First-principles data

At the DFT-r2SCAN level, PtCu2 [Immm] shows a N(E) within ~0.2 eV of EF of 0.379 states/eV per atom and a mean Fermi velocity ⟨vF⟩ of 6.952 10⁵ m/s.
According to r²SCAN+rVV10, LiBGeO4 [I-4] (+1.6% biaxial strain in the (001) plane, other dimensions held) (remark: doubtful) has a reciprocal of the direction-averaged inverse hole effective mass of 4.502 m₀.
According to DFT-PBEsol, antifluorite Rb2O has a volume per atom of 24.9 Å³ per atom. As measured, Rb2O (Fm-3m) has a volume of 25.52 Å³/atom (diffraction).
According to DFT-PBE, WC-type NbN [P-6m2] (+2% biaxial strain in the (11-20) plane) (remark: without LO-TO splitting) has a top zone-centre optical mode of 485 1/cm.
At the PET-OMAD-S (machine-learned potential) level, Zr2Ni [I4/mcm] (at 3 GPa) shows a volume per atom of 17.2 Å³ per atom. In the lab, Zr2Ni (I4/mcm) at ambient pressure shows a volume of 18.32 Å³/atom (diffraction).
According to DFT-r2SCAN, TiMoN [I-4m2] has a volume per atom of 11.9 Å³ per atom.
According to PET-OMat-S (machine-learned potential), normal spinel MgAl2O4 has a volume per atom of 9.7 Å³ per atom. Experiment gives it a volume of 9.87 Å³/atom (diffraction).
According to DFT-PBEsol, PdTe [P6_3/mmc] (on the lattice of ScTe) has an intraband plasma frequency ωp (isotropic average) of 4.599 eV, a Drude plasma frequency for light polarized in the basal plane of 4.133 eV, a Drude plasma energy ħω_p along the c axis of 5.413 eV, a direction-averaged resistivity scaling figure of merit (ρ0λ) of 14.04 10⁻¹⁶ Ω m², a ρλ figure of merit for basal-plane transport of 17.80 10⁻¹⁶ Ω m² and a ρλ along the c-axis of 9.868 10⁻¹⁶ Ω m².